Task: estimate the r2SCAN+rVV10 result for LuBiO2Cl2 (R3m).
Answer: E_f -2.37 eV/atom

Q: What does PBE give for Lu2Ge2O7 (lutetium pyrogermanate) (C2/m)?
A: The V/N is 14.0 Å³/atom.
Measurements on Lu2Ge2O7 (P41212) find a volume of 12.57 Å³/atom (diffraction).

Q: What does r2SCAN give for Ti2CS (P6_3/mmc)?
A: The E_f is -1.43 eV/atom.

Task: estimate the r2SCAN+rVV10 result for KSc(CO3)2 (R-3).
Answer: E_f -2.31 eV/atom

Q: What does r2SCAN give for YbUO4 (P4/mbm)?
A: The net spin moment is 0.00 μB/atom.

Q: What does r2SCAN+rVV10 give for SnICl (Pnma)?
A: The E_f is -0.85 eV/atom.

Task: estimate the HSE06 result for AgMn2FeSe4 (Pmn21).
Answer: computed band-gap energy 1.53 eV

Q: What does r2SCAN give for LiCa7 (Im-3m)?
A: The crystal density is 1.45 g/cm³, the E_coh per atom is 1.97 eV/atom and the D(EF) is 1.348 per eV per atom.

Task: estimate the PET-MAD result for ScAl(BO3)2 (R-3).
Answer: isochoric thermal pressure coefficient γV (ML potential, 300 K) 2.48 MPa/K

Q: What does r2SCAN+rVV10 give for Ac2ZrO4I2 (I4/mmm)?
A: The V/N is 21.8 Å³/atom.

Task: estimate the r2SCAN result for Ba2TiMoO6 (P4/mmm).
Answer: V/N 13.1 Å³/atom

Q: What does r2SCAN give for Tl2CuNiCl6 (P4/mmm)?
A: The largest local moment is 1.50 μB, the magnetisation μ0M is 0.01 T, the magnitude of the spin polarisation P at the Fermi energy is 19 % and the energy of the lowest non-ferromagnetic order relative to the ferromagnetic state is -17 meV per magnetic atom.

Task: estimate the HSE06 result for LaAuO2 (Pnnm).
Answer: computed direct band gap 3.30 eV

Q: What does rev-vdW-DF2 give for LiSn2As2 (R-3m)?
A: The sliding energy barrier is 16.24 meV Å⁻² and the interlayer sliding barrier (at the harder gap if there are two) is 16.24 meV Å⁻².

Q: What does r2SCAN give for CsCdGaS3 (P222_1)?
A: The crystal density is 3.82 g/cm³ and the signed distance to the hull of all other phases (positive above) is 180 meV atom⁻¹.

Q: What does HSE06 give for SrBeNBr (Cmce)?
A: The computed band-gap energy is 3.15 eV.

Q: What does r2SCAN+U give for LiVO2 (Cm) (no spin)?
A: The computed band-gap energy is 1.35 eV.

Q: What does PBE give for YCu4Al8 (I4/mmm)?
A: The computed band-gap energy is 0.00 eV.

Task: estimate the PBE0 result for Mg2CoF6 (P42/mnm).
Answer: bandgap calculated with the PBE0 hybrid functional 6.08 eV

Task: estimate the r2SCAN result for NaOCN (sodium cyanate) (Ima2).
Answer: V/N 13.2 Å³/atom

Task: estimate the PBE result for Na2LiPt3 (R-3m).
Answer: E_f -0.41 eV/atom

Task: estimate the a learned potential result for ScPtAs (F-43m).
Answer: MLIP-relaxed energy of the most stable alternative polymorph from a structure search relative to the MLIP-relaxed crystal 15 meV atom⁻¹

Q: What does r2SCAN+rVV10 give for MnPdP (P4/nmm)?
A: The V/N is 13.2 Å³/atom.

Task: estimate the r2SCAN result for a (112)-oriented D022 vanadium trialuminide surface.
Answer: E_vac − EF 4.35 eV